- Ti2W2Cu3 in P3m1, no. 156: hybrid DFT (HSE06) density of states within about 0.2 eV of the Fermi level 0.538 states/eV per atom
- Pt2CuAl in Pmmm: DFT (LDA) density of states within about 0.2 eV of the Fermi level 0.233 states/eV per atom, mean Fermi velocity 8.593 10⁵ m/s, energy relative to the P4/mmm structure 21.77 meV/atom
- LaNiAl in C2/m, no. 12, +3.38% [010]/[100] shear strain: DFT-PBEsol density of states within about 0.2 eV of the Fermi level 0.494 states/eV per atom, energy relative to the unstrained cell 3.973 meV/atom, shear stress 1.873 GPa
- V5Mo3 in P4/mmm, +2.4% uniaxial strain along [001], other dimensions held: DFT (r2SCAN) density of states within about 0.2 eV of the Fermi level 1.106 states/eV per atom, uniaxial stress, positive in tension 7.665 GPa
- EuCo4P3 in P4/mmm, no. 123: PBEsol+SOC density of states within about 0.2 eV of the Fermi level 0.675 states/eV per atom, largest spin moment on one atom 6.417 μB, largest orbital moment on one atom, in size 0.351 μB
- D019 MoIr3, -1.5% strain applied along the [1-100] axis: DFT (r2SCAN) density of states within about 0.2 eV of the Fermi level 0.572 states/eV per atom, energy relative to the unstrained cell 5.754 meV/atom, uniaxial stress, positive in tension -8.555 GPa
- CrCu2ZnN in P4/mmm, no. 123, biaxial ε∥ = -3%, (001) plane: DFT (r2SCAN) density of states within about 0.2 eV of the Fermi level 0.292 states/eV per atom, spin polarisation near the Fermi level -4.50 %, largest spin moment on one atom 2.788 μB
- Fe3Ge in Pm-3n: r2SCAN+SOC density of states within about 0.2 eV of the Fermi level 0.375 states/eV per atom, largest spin moment on one atom 2.750 μB, largest orbital moment on one atom, in size 0.061 μB; vs observed: Fe3Ge (Pm-3m): ordered moment 2.2 μB (for Fe, magnetization and Mossbauer spectroscopy)
- RhCu3Ag2 in Amm2, no. 38: DFT-PBEsol density of states within about 0.2 eV of the Fermi level 0.381 states/eV per atom
- NbS2, ultrathin sheet, -1% in-plane uniaxial strain perpendicular to the shortest lattice vector: DFT (r2SCAN) density of states within about 0.2 eV of the Fermi level 0.617 states/eV per atom, energy relative to the unstrained cell 0.993 meV/atom, uniaxial stress, positive in tension -0.860 N/m
- NbNi5 in F-43m: TM density of states within about 0.2 eV of the Fermi level 0.743 states/eV per atom
- FeCuGa2 in P4/mmm, no. 123, +2.4% strain applied along the [001] axis: DFT-PBEsol density of states within about 0.2 eV of the Fermi level 0.578 states/eV per atom, mean Fermi velocity 3.944 10⁵ m/s, spin polarisation near the Fermi level -41.16 %, largest spin moment on one atom 1.634 μB, magnetocrystalline anisotropy (positive for an easy axis) 0.052 meV/atom, magnetocrystalline anisotropy per volume (positive for an easy axis) 0.660 MJ/m³
- VPtSe4 in C2/m, no. 12: rev-vdW-DF2 density of states within about 0.2 eV of the Fermi level 0.424 states/eV per atom, spin polarisation near the Fermi level 61.97 %, largest spin moment on one atom 1.282 μB
- α-TiAu: DFT-PBEsol density of states within about 0.2 eV of the Fermi level 0.511 states/eV per atom, mean Fermi velocity 4.021 10⁵ m/s
- MgPtGa in I4mm, no. 107: revTPSS density of states within about 0.2 eV of the Fermi level 0.265 states/eV per atom, mean Fermi velocity 8.496 10⁵ m/s
- RuRh in P-3m1, no. 164: DFT (r2SCAN) density of states within about 0.2 eV of the Fermi level 1.158 states/eV per atom